First-principles data

LDA gives monoclinic Ga2S3 in Cc a mean atomic volume of 20.4 Å³/atom. When Ga2S3 (Cc) is measured, the volume is 21.34 Å³/atom (294 K, diffraction).
HSE06 gives ScCoRhSn in #47 a mean atomic volume of 16.1 Å³/atom.
PBEsol gives Sc<sub>2</sub>RuNi in #123 a mean atomic volume of 15.6 Å³/atom.
r2SCAN predicts that Pd8HgLiSr4Sb6 in I-42m, No. 121 has a mean atomic volume of 22.8 Å³/atom.
r2SCAN predicts that Hf4Cu4Sn2Si2As3P in Fmm2 has a mean atomic volume of 16.7 Å³/atom.
HSE06 predicts that CuAg<sub>4</sub>Au<sub>3</sub>Al in #8 has a mean atomic volume of 16.7 Å³/atom.
PBEsol predicts that La<sub>2</sub>Se<sub>3</sub> (lanthanum(III) selenide) in #11 has a mean atomic volume of 29.3 Å³/atom.
r2SCAN gives Nb5TiC6 in C2/m a mean atomic volume of 11.1 Å³/atom.
r2SCAN gives Hf<sub>5</sub>ZrIr<sub>4</sub>Cu<sub>2</sub> in #12 a mean atomic volume of 17.2 Å³/atom.
PET-OMAD-S (machine-learned potential) gives WGeAs in #12 a mean atomic volume of 16.6 Å³/atom.
r2SCAN+D3(BJ) gives ordered In<sub>2</sub>S<sub>1.5</sub>Se<sub>1.5</sub> in #6 a mean atomic volume of 25.5 Å³/atom.
PBEsol gives GaAl<sub>2</sub>B<sub>2</sub>N<sub>5</sub> in #44 a mean atomic volume of 8.6 Å³/atom.
r2SCAN predicts that V<sub>3</sub>WO<sub>8</sub> in #71 has a mean atomic volume of 10.4 Å³/atom.
PBEsol predicts that Cd<sub>3</sub>Zn<sub>3</sub>S<sub>4</sub>Se<sub>2</sub> in #8 has a mean atomic volume of 22.8 Å³/atom.
PBEsol predicts that SnGe<sub>6</sub>SeS<sub>4</sub>Te<sub>2</sub> in #44 has a mean atomic volume of 22.8 Å³/atom.
r2SCAN predicts that Mg<sub>5</sub>Zn<sub>7</sub>Ge<sub>6</sub>O<sub>24</sub> in #1 has a mean atomic volume of 13.3 Å³/atom.
PET-OMat-S (machine-learned potential) gives BaNi3 in R-3m a mean atomic volume of 19.7 Å³/atom.
rigid-ion Morse (force field) predicts that Mg2SiGeO6 in Cm (remark: doubtful: it relaxed to a cell whose proportions differ from the given one's by over 8%) has a mean atomic volume of 10.5 Å³/atom.
r2SCAN predicts that Ag2AlGaTe4 in Pc has a mean atomic volume of 31.0 Å³/atom.
PET-OMat-S (machine-learned potential) gives FePd3Ag in C2/m (remark: doubtful: the cells may differ in a second way, such as a distortion that only some of them made, so their differences needn't come from the stated change) a mean atomic volume of 15.3 Å³/atom.
MACE-MPA-0 (machine-learned potential) gives Cd<sub>3</sub>Zn<sub>2</sub>SeTe<sub>4</sub> in #44 a mean atomic volume of 32.5 Å³/atom.
r2SCAN gives BaGeAs2 in I-42d a mean atomic volume of 28.5 Å³/atom.
PBEsol gives TaNbAl<sub>2</sub>F<sub>10</sub> in #12 (remark: doubtful: it relaxed to a cell whose proportions differ from the given one's by over 8%) a mean atomic volume of 12.2 Å³/atom.
PBEsol gives Ti<sub>2</sub>Ni<sub>3</sub>Cu in #164 a mean atomic volume of 12.2 Å³/atom.
PET-OMat-S+D3(BJ) (machine-learned potential) gives In3GaAl2N6 in C2 a mean atomic volume of 13.0 Å³/atom.
r2SCAN predicts that Zr<sub>2</sub>Pd<sub>2</sub>Cu<sub>2</sub>GaIn in #115 has a mean atomic volume of 16.4 Å³/atom.
PBEsol predicts that YbGa in Pm-3m has a mean atomic volume of 21.7 Å³/atom. When YbGa (P4/mmm) is measured, the volume is 22.97 Å³/atom (diffraction).
PBEsol gives SrLaCu<sub>2</sub>As<sub>2</sub> in #164 a mean atomic volume of 21.2 Å³/atom.
PET-OMAD-S (machine-learned potential) predicts that GaAl<sub>3</sub>AsP<sub>2</sub>Bi in #8 has a mean atomic volume of 23.4 Å³/atom.
r2SCAN gives SrLa<sub>4</sub>Te<sub>5</sub> in #139 a mean atomic volume of 34.7 Å³/atom.
r2SCAN predicts that Zr<sub>3</sub>Co<sub>4</sub>Si<sub>4</sub> in #71 has a mean atomic volume of 13.9 Å³/atom.
PBEsol predicts that A-type lutetium oxide has a mean atomic volume of 12.5 Å³/atom. Experimentally, Lu2O3 (I213) has a volume of 14.02 Å³/atom (diffraction).